In experiments on Hg2SnSe4 (I-4), the volume is 27.55 Å³/atom (diffraction). Hg₂SnSe₄ in C2 was studied in PET-OMAD-S (machine-learned potential), where its mean atomic volume equals 27.6 Å³/atom.
Within PET-OMAD-S (machine-learned potential), GaAl₅As₂P₄ in Pm is found to have an E_f of -0.49 eV atom⁻¹.
Within rVV10, Al₅GaAs₃I₃ in Cm is found to have a density ρ of 3.839 g/cm3, an average nearest-neighbour interatomic distance of 2.573 Å, a unit-cell parameter a of 16.41 Å, a unit-cell parameter b of 4.060 Å, a unit-cell edge length c of 10.91 Å and a conventional unit cell angle β of 105.4 deg.
An Au substitutional on Mg (Au_Mg) in zinc-blende magnesium selenide in F4̄3m (1 in 27) was studied in PBE, where its total magnetic moment per cell equals 1 Bohr magnetons and its maximum spin magnetic moment on a single atom equals 0.275 Bohr magnetons.
The neutral S vacancy (V_S) (site 5 of 5) in Nb₂W₂S₅Se₃ in P3m1 (36-atom cell) was studied in GFN1-xTB (tight binding), where its near-Fermi-level density of states (DOS, window half-width ≈ 0.4 eV) equals 0.552 states/eV per atom.
Within r2SCAN, Au in Fm-3m (remark: doubtful: the k-mesh, or the interpolation on it, may be too coarse) is found to have a near-Fermi-level density of states (DOS, window half-width ≈ 0.4 eV) of 0.331 states/eV per atom.
A neutral Mo vacancy (site 2 of 2) in MoN in P63/mmc (under -1% of biaxial strain in the (0001) plane, 32-atom cell) was studied in PBE, where its near-Fermi-level density of states (DOS, window half-width ≈ 0.4 eV) equals 0.405 states/eV per atom.
S substituting for N (4-fold site) in CdSiN2 in R3m (1 in 14) was studied in PBE, where its unit-cell parameter a equals 3.218 Å, its unit-cell edge length c equals 17.59 Å, its mean nearest-neighbor distance dNN of the dopant site equals 2.106 Å and its volume change per atom equals 4.777 %.